At the GGA-PBE level, Br replacing S (next to 3 Sn) in MoSn3S8 (R-3m) (Br doping level: 12.5%) shows a mean density of states in a window of roughly ±0.4 eV centred on EF of 0.348 states/eV per atom. According to r²SCAN, Ba replacing La in LaRu2P2 (I4/mmm) (1 out of 5) has a substitutional energy of 0.9 eV. At the r2SCAN+D3(BJ)-ATM+SOC level, AuCuSn2 (P312) (remark: doubtful: it includes the strain energy of another functional's geometry) shows an E_form of -0.1 eV per atom. According to GGA-PBE, Cl replacing O (next to 1 Ti) in TiV2MoO10 (P4) (1 out of 20) (remark: doubtful) has a lattice parameter c of 4.531 angstrom and a relative variation of the volume per atom of 2.454 %. According to HSE06@PBE, a film with its surfaces parallel to the (111) planes of Na2S (with a thickness of about 11 Å) has a computed energy band gap of 3.4 eV. At the GGA-PBE level, the (100) surface of KZn2Ga2 (P4/nmm) (6.7 Å film) shows an E_vac − EF of 3.1 eV. According to GGA-PBE, a film with its surfaces parallel to the (001) planes of HfNi (ca. 10 Å thick, outermost hafnium exchanged for titanium) has a computed energy band gap of 0.0 eV. According to GGA-PBE, a neutral Sn vacancy (site 1 of 2) in SnSi4 (Cm) (30-atom cell, Si-rich) has a ΔEf of 3.4 eV. According to GGA-PBEsol, a neutral interstitial Li atom in CuAu-ordered In0.5Ga0.5Sb (32-atom simulation cell, with respect to the elemental phases) has a ΔEf of -0.6 eV. At the GGA-PBEsol level, the (001) facet of Rh3Te4 (C2/m) (11.8 Å thick film) shows a mean nearest-neighbour (NN) spacing of 2.580 angstrom, a distance between the top and bottom atomic planes of the slab of 10.94 angstrom and a shortest interatomic contact of 2.550 angstrom. According to SevenNet-0 (machine-learned potential), a neutral interstitial H atom in MoIr (R-3m) (32-atom host supercell, Ir-rich regime) has a ΔEf of 0.6 eV. According to GGA-PBEsol, TiO2 (Pnma) has an atomic volume of 16 Å³ per atom. Experimentally, TiO2 (P42/mnm) has a volume of 10.41 Å³/atom (diffraction).